| compound | space group | case | observed | theory | result |
|---|---|---|---|---|---|
| CaSrSb2O4Cl2 | Amm2 | - | - | hybrid DFT (HSE06) | lowest zone-center optical phonon frequency (negative if imaginary) 85.46 cm^-1 |
| Sb2Se2Te | R-3m | - | Sb2Se2Te (R3m): volume 28.79 Å³/atom (diffraction) | rVV10 | average volume per atom 30.0 A^3/atom |
| Sn3P4 | P-43m | - | - | DFT (r2SCAN) | electron band mass 0.33 m_0 |
| 3R-GaAgO2 | - | -2% equibiaxial strain in (0001) | - | LAK | strain energy 10.57 meV/atom; mean biaxial stress (tension positive) -6.448 GPa |
| InGa6As5Sb2 | Imm2 | +2% biaxial strain in the (001) plane | - | DFT (r2SCAN) | average volume per atom 25.8 A^3/atom |
| Cd2Pb4Se3Te3 | Cm | - | - | DFT (PBEsol) | average volume per atom 28.7 A^3/atom |
| ZrTi2S4Se2 | P3m1 | +0.5% equibiaxial strain in (0001) | - | r2SCAN+D3(BJ) | lowest zone-center optical phonon frequency (negative if imaginary) 25.84 cm^-1 |
| AuNaP2 | Cm | - | - | DFT (PBEsol) | average volume per atom 22.6 A^3/atom |